DFT results

According to r2SCAN+U, CoF₆K₃ in I4/m (spin-restricted) has a cell volume per atom of 15.5 Å3/atom.
According to r2SCAN+rVV10, As₂ClKO₃ in R3m has an E_f of -1.59 eV/atom.
At the r2SCAN meta-GGA level, AgBaBi in P6₃/mmc shows a mass per unit volume of 7.50 g/cm³, an energy relative to the most stable decomposition products of -69 meV atom⁻¹, a cohesive energy of the solid of 3.19 eV/atom and a DOS at EF of 0.004 per eV per atom.
According to r2SCAN+rVV10, In2Ta3Cl9 in C2/m has an E_f of -1.42 eV/atom.
According to HSE06 hybrid DFT, KSi3AsSe5 in Cm has a calculated Eg (direct) of 2.39 eV.
At the r2SCAN meta-GGA level, ordered LaGa₀.₅Al₀.₅O₃ in C2/m shows a magnetization M of 0.00 μB/atom.
At the r2SCAN meta-GGA level, cubic Li₃Sb shows a cell volume per atom of 17.5 Å3/atom. In experiments on it, the volume is 17.75 Å³/atom (diffraction).
At the r2SCAN+rVV10 level, InKS₂ in R3̄m shows a mass of sulfur liberated in step 1 relative to initial sample mass of 14.7 %.